Calculations on monoclinic NiP2 [#15] with r2SCAN+D3 (remark: D3 may have made this false) yield an E_form of -0.44 eV atom⁻¹. Measurements on NiP2 (C2/c) find a formation enthalpy of -30.9 kcal/mol (298 K).
With revTPSS, we obtain for zircon-type HoPO4 an E_form of -3.07 eV atom⁻¹. When it is measured, the formation enthalpy is -1972 kJ/mol (powder, 298.15 K, oxide-melt solution calorimetry).
With BEEF-vdW, we obtain for perovskite CuKF3 [#140] an E_form of -2.22 eV atom⁻¹.
Calculations on β-MoAg2O4 with LAK yield an E_form of -1.51 eV atom⁻¹. In the lab, MoAg2O4 (Fd-3m) shows a formation enthalpy of -840.9 kJ/mol, or -1.245 eV per atom.
With DFT (LDA), we obtain for Mo2Zr Laves phase an E_form of -0.12 eV atom⁻¹. When it is measured, the formation enthalpy is -17.4 kJ/mol (powder, high-temperature direct synthesis calorimetry).
Calculations on SnMgSrSe4 [#43] with HSEsol yield an E_form of -1.25 eV atom⁻¹.
With r2SCAN0, we obtain for rhombohedral CrBr3 an E_form of -1.23 eV atom⁻¹. In the lab, it shows a formation enthalpy of -432.6 kJ/mol (298.15 K).
With BLYP, we obtain for Heusler SnZrPd2 an E_form of -0.61 eV atom⁻¹.